Calculated properties

crystal	symmetry	system	method	remark	result	experiment
cubic AlCdCoRh	F-43m	-	LDA	-	density of electronic states g(E) within roughly 0.2 eV on either side of the Fermi level 0.553 states/eV per atom; mean magnitude of the group velocity on the Fermi surface 3.946 10⁵ m/s	-
trigonal HfMo3N6V2	P3m1	-	PET-OMat-S (machine-learned potential)	-	E_form -0.81 eV atom⁻¹	-
tetragonal Lu4SbSe3	I4/mmm	-	PBEsol	without LO-TO splitting	maximum zone-center phonon frequency (no LO-TO splitting) 208 cm⁻¹	-
Si6C5Sn	P3m1	at 1.5 GPa	LDA+SOC	-	density of electronic states g(E) within roughly 0.4 eV on either side of the Fermi level 0.249 states/eV per atom	-
NbCo2	C2/m	-	r2SCAN	doubtful: it relaxed to a cell whose proportions differ from the given one's by over 8%	compression modulus 190 GPa	-
Sr2SiCN4	C2/m	-1.6% biaxial strain in the (001) plane	PBEsol	-	ε_s 8.3	-
Ta2Nb3Pt	Cmmm	-	MACE-MPA-0 (machine-learned potential)	-	volume per atom 17.8 A^3/atom	-
cubic Mg6O8Sn	Fm-3m	(001) biaxial strain, ε = -0.75%	HSE06	-	calculated minimum direct band gap 5.626 eV; strain energy E_s 1.084 meV per atom; mean in-plane stress σ_∥ (positive = tensile) -2.034 GPa	-
orthorhombic K2PdS2	Pbam	-	PBEsol	-	softest optical mode frequency at q = 0 (negative if unstable) 48.29 cm⁻¹	-
tetragonal CoNi12Sn3	P4/mmm	-	r2SCAN	-	total magnetic moment per atom 0.33 μ_B/atom	-
tetragonal CoIn5La	P4/mmm	+2.25% [100]/[001] shear strain	revTPSS	-	density of electronic states g(E) within roughly 0.2 eV on either side of the Fermi level 0.401 states/eV per atom	-
Pb3SeTe2	P-3m1	-	BLYP	-	calculated minimum direct band gap 0.960 eV	-
tetragonal CHN	-	-	r²SCAN+D4	doubtful	directionally averaged hole effective mass (harmonic mean) 2.674 m0	-
rhombohedral HgS2Se3Zn4	R3m	-	SevenNet-l3i5 (machine-learned potential)	-	elastic stiffness constant C44 17.00 GPa; ν (Hill average) 0.348; polycrystalline longitudinal sound velocity 3.978 km/s; v_t (polycrystal) 1.922 km/s; Debye temperature (elastic) 224.3 K	-
tetragonal HfMgPtZn	P42/mmc	+3.6% biaxial strain in (001), no Poisson relaxation	r²SCAN+rVV10	-	density of electronic states g(E) within roughly 0.2 eV on either side of the Fermi level 0.447 states/eV per atom; strain energy E_s 36.09 meV per atom; mean in-plane stress σ_∥ (positive = tensile) 8.706 GPa	-
tetragonal Ag2O4Sc	I41/a	uniaxial ε_[001] = +1.5%, ε_⊥ = 0	r2SCAN	-	mean nearest-neighbour distance 2.087 Å; shortest O–neighbor distance in the first coordination shell 2.066 Å; longest center-to-vertex distance in the O coordination polyhedron 2.374 Å	-
tetragonal O8Ta3V	I-42m	-	PBEsol	-	volume per atom 10.2 A^3/atom	-
orthorhombic Co3Ni2PdPt2	Pmmm	-	EAM (force field)	-	compression modulus 203 GPa	-
monoclinic Ca2Cu2LaLuSe6	Pm	-	HSE06	-	average of the 6 shortest interatomic distances from the Lu site 2.837 Å	-
tetragonal MgPt2Zr3	P4/mmm	-	HSE12s	-	density of electronic states g(E) within roughly 0.2 eV on either side of the Fermi level 0.665 states/eV per atom	-
hexagonal C2SiTi	P63mc	uniaxial strain ε = +1.5% along [11-20]	PBEsol	-	CBM effective mass 0.66 m0	-
monoclinic Br3Hg	C2	-	PBEsol	-	directionally averaged hole effective mass (harmonic mean) 1.792 m0	-
orthorhombic Al2IrRh3W2	Cmcm	-	PET-OMAD-S (machine-learned potential)	-	compression modulus 247 GPa	-
hcp Mg	P63/mmc	(0001) biaxial strain, ε = +1%	PBEsol	-	mean magnitude of the group velocity on the Fermi surface 10.28 10⁵ m/s	-
monoclinic O8Sr2Zr3	C2/m	at 12 gigapascals	PBEsol	-	directionally averaged hole effective mass (harmonic mean) 1.866 m0	-
monoclinic Al3BN5Sc	Cm	-	PET-OMat-S (machine-learned potential)	-	volume per atom 10.3 A^3/atom	-
cubic CaMg	Pm-3m	-	TPSS	-	E_form -0.08 eV atom⁻¹	-
triclinic C18H16N2O4	P-1	-	HSE06+D3	-	calculated minimum direct band gap 3.651 eV	-
orthorhombic Cd2Hg2MgTe5	Imm2	(001) biaxial strain, ε = +4.5%	optB88-vdW	doubtful: the gap is so narrow that the bands may be crossed or inverted	calculated E_g 0.13 eV	-
triclinic C22H12S4	P-1	at 3 gigapascals	PET-MAD-S 1.6+D3(BJ) (machine-learned potential)	-	volume per atom 9.4 A^3/atom	C22H12S4 (P-1) at ambient pressure: volume = 10.92 Å³/atom (93 K, diffraction)
Cu3VS3Te	R3m	-	LDA	-	CBM effective mass 1.47 m0	-
Si	R-3m	-	SOGGA	doubtful	mean magnitude of the group velocity on the Fermi surface 14.80 10⁵ m/s	-